DFT-r2SCAN predicts that K$_{4}$GaI$_{5}$ (I4, #79) has an electron effective mass of 0.54 m_e.
DFT-PBEsol predicts that HfTiSi (P4/nmm, #129) has a lowest optical-branch frequency at the BZ center (negative for an imaginary mode) of 108.3 cm-1.
DFT-r2SCAN gives VW (Pm$\bar{3}$m, #221) (SL with (m, n) = (1, 1)) a volume per atom of 14.4 Å³ per atom.
DFT-PBEsol predicts that anticotunnite Li$_{2}$O (+1.6% strain applied along the [100] axis) has a lowest optical-branch frequency at the BZ center (negative for an imaginary mode) of 165.1 cm-1.
PET-OMat-S (machine-learned potential) gives MnIrCoGe (F$\bar{4}$3m, #216) (at a pressure of 9 GPa) a volume per atom of 12.7 Å³ per atom.
DFT-PBEsol predicts that MgHfRuCu (F$\bar{4}$3m, #216) (remark: without LO-TO splitting) has a highest Γ-point phonon frequency of 295 cm-1.
DFT-HSE06 gives Ag$_{2}$InBiCl$_{6}$ (R3, #146) (at the lattice parameters of Na$_{2}$InBiCl$_{6}$) a calculated band gap E$_{g}$ of 3.74 eV.
DFT-r2SCAN gives MoRu$_{2}$ (Cmcm, #63) a volume per atom of 14.2 Å³ per atom.
DFT-r2SCAN gives Pt$_{7}$Ni (Fm$\bar{3}$m, #225) a volume per atom of 14.9 Å³ per atom.
DFT-HSE06 predicts that Ti$_{2}$TaNi (P4/mmm, #123) has a bulk modulus B$_{0}$ of 169 GPa.
SCAN gives TaV$_{4}$Mo$_{3}$ (P4/mmm, #123) a calculated band gap E$_{g}$ of 0.00 eV.
DFT-r2SCAN predicts that CsBiS$_{2}$ (R3m, #160) (at the lattice parameters of TlBiS$_{2}$) has a ⟨d$_{NN}$⟩ of 2.920 Å and a Cs-site bond length averaged over the 6 nearest neighbours of 3.304 Å.
MACE-MPA-0 (machine-learned potential) gives LaGeNO$_{2}$ (Imma, #74) a G$_{VRH}$ of 76.52 GPa, an E$_{Hill}$ of 197.7 GPa, a Poisson's ratio ν$_{H}$ in the Hill approximation of 0.292, an isotropic aggregate V$_{P}$ of 6.060 km/s, a polycrystalline transverse sound velocity of 3.287 km/s and an elastic Debye temperature θ$_{D}$ of 475.9 K.
HISS predicts that c-BAs (+1.5% strain applied along the [001] axis) (remark: without LO-TO splitting) has a highest Γ-point phonon frequency of 736 cm-1. As measured, unstrained BAs (zinc blende, F-43m) has a highest zone-centre phonon of 697.7 cm⁻¹ (single crystal, Raman spectroscopy).
DFT-r2SCAN gives W$_{2}$Si$_{3}$C$_{5}$ (R3m, #160) a lattice parameter a of 3.104 Å, a c-axis length of 40.62 Å, a crystallographic density D$_{x}$ of 7.526 g/cm3 and a ⟨d$_{NN}$⟩ of 1.927 Å.
EAM (force field) predicts that CoCuTi$_{2}$ (Imm2, #44) has a lowest optical-branch frequency at the BZ center (negative for an imaginary mode) of 40.73 cm-1.
HSE12s predicts that Cu$_{2}$ZnSnS$_{4}$ (I$\bar{4}$, #82) (+2% strain applied along the [001] axis) has a calculated smallest valence-to-conduction band gap at the same k-point of 1.752 eV, a ΔE vs. the undeformed cell of 1.326 meV per atom and an axial stress under uniaxial loading (tensile positive) of 1.067 GPa.
GW (G₀W₀@HSE06) gives MgPbSn2Te4 (P2/m) a calculated smallest valence-to-conduction band gap at the same k-point of 0.641 eV.
MS-B86bl gives CaNiPdSi$_{2}$ (I$\bar{4}$m2, #119) an enthalpy of formation of -0.64 eV/atom.
DFT-PBEsol gives Be$_{4}$Se$_{3}$O (P$\bar{4}$3m, #215) an isotropic aggregate V$_{P}$ of 6.560 km/s, a polycrystalline transverse sound velocity of 3.912 km/s and an elastic Debye temperature θ$_{D}$ of 536.5 K.
mBJ gives Mg$_{2}$ZrO$_{4}$ (C2/m, #12) a harmonic mean of the directional hole effective masses of 1.216 m_e.
vdW-DF3-opt2 predicts that La$_{3}$As$_{2}$P (P$\bar{3}$m1, #164) has an enthalpy of formation of -1.59 eV/atom.
DFT (LDA) predicts that orthorhombic SnS (Pnma, #62) (uniaxial [010] strain of -2.25%, laterally clamped) (remark: doubtful: it relaxed to a cell whose proportions differ from the given one's by over 8%; without LO-TO splitting) has a highest Γ-point phonon frequency of 271 cm-1.
PBEsol+DMFT predicts that NbS (Cmcm, #63) has a largest screened d-shell local moment in the paramagnetic phase of 0.073 μB, an instantaneous d-shell moment (maximum over sites) of 1.687 μB and a quasiparticle mass enhancement factor m*/m$_{b}$ of 1.116.